Within GGA-PBEsol, Hf₂NbIrO₈ (Cmm2, No. 35) is found to have an E_f of -2.62 eV/atom. Within DD-r2SCANH, AgHI₂ (I4/mcm, No. 140) is found to have a calculated smallest valence-to-conduction band gap at the same k-point of 2.676 eV. Within Tersoff (force field), Ge₅Si₃ (R3m, No. 160) (ε_[11-20] = +1.2%, uniaxial) is found to have a strain energy Es of 1.403 meV per atom and a uniaxial stress σ (positive in tension) of 1.739 GPa. BaSrPd₂Al₄ (Amm2, No. 38) was studied in BEEF-vdW, where its calculated band gap equals 0.00 eV. titanium dioxide-II was studied in TM, where its calculated band gap equals 2.79 eV. Experimentally, TiO2 (Pbcn) has a band gap of 3.18 eV (powder, nanostructure, valence-loss EELS and UV-VIS diffuse reflectance). Within HSE, MoPdZn₂ (P4/mmm, No. 123) is found to have a min. optical phonon freq. at Γ (imag. as negative) of 97.93 1/cm. Within HSE, YPdCu₄ (R3m, No. 160) is found to have a calculated band gap of 0.00 eV. BaPd2Sb (R-3m) was studied in GGA-PBEsol, where its min. optical phonon freq. at Γ (imag. as negative) equals 54.03 1/cm, its basal-plane resistivity due to electron-phonon scattering at 300 K equals 18.99 μΩ·cm, its phonon-induced electrical resistivity in the c direction at 300 K equals 569.2 μΩ·cm, its EPC constant λ equals 0.462 and its 300 K electron mean free path equals 6.373 nm. Within LDA, MgIn2ZnF6 (Fm-3m) is found to have an electron effective mass of 0.41 m_0. cadmium thiogallate (CdGa₂S₄) (P-42m, No. 111) was studied in HSE, where its calculated smallest valence-to-conduction band gap at the same k-point equals 2.878 eV, its G_VRH equals 24.67 GPa, its polycrystalline Young's modulus (Hill) equals 64.19 GPa, its stiffness matrix element C11 equals 81.30 GPa, its stiffness matrix element C12 equals 59.65 GPa and its stiffness matrix element C13 equals 35.84 GPa. As measured, CdGa2S4 (thiogallate, I-4) has a smallest direct gap of 3.25 eV (300 K, forbidden transition, optical). Mo₃Co (Pm-3n, No. 223) was studied in EAM (force field) (remark: without LO-TO splitting), where its highest Γ-point phonon frequency equals 355 1/cm. Within GGA-PBEsol, In₆P₅N (C222, No. 21) is found to have a min. optical phonon freq. at Γ (imag. as negative) of 57.64 1/cm. ZrPt3B (Pm-3m) was studied in LDA, where its cell volume per atom equals 15.0 Å³/atom. Within rVV10, wolframite-type magnesium molybdate (P2/c, No. 13) (remark: doubtful) is found to have a hole effective mass (harmonic mean over directions) of 3.021 m_0. Fe₃PtNi₂ (Cmmm, No. 65) was studied in MACE-MPA-0 (machine-learned potential), where its G_VRH equals 75.17 GPa, its polycrystalline Young's modulus (Hill) equals 197.9 GPa, its Poisson's ratio from the Hill-averaged bulk and shear moduli equals 0.316, its polycrystalline P-wave velocity equals 5.099 km s⁻¹, its transverse acoustic velocity vT in polycrystalline form equals 2.643 km s⁻¹ and its elastic-constant Debye temperature TD equals 381.1 K. Within GGA-PBEsol, Ta₂Nb₂W₄BC₃ (Cm, No. 8) is found to have a density of states N(E) averaged over approximately EF ± 0.4 eV of 0.369 states/eV per atom, a G_VRH of 162.0 GPa, a polycrystalline Young's modulus (Hill) of 407.9 GPa, a highest Gamma-point phonon wavenumber of the calculated cell of 751.2 1/cm, a TaNbW₂C₂–TaNbW₂B₂ mixing energy (Pm endmembers as reference) of -25.64 meV per atom and a Poisson's ratio from the Hill-averaged bulk and shear moduli of 0.259.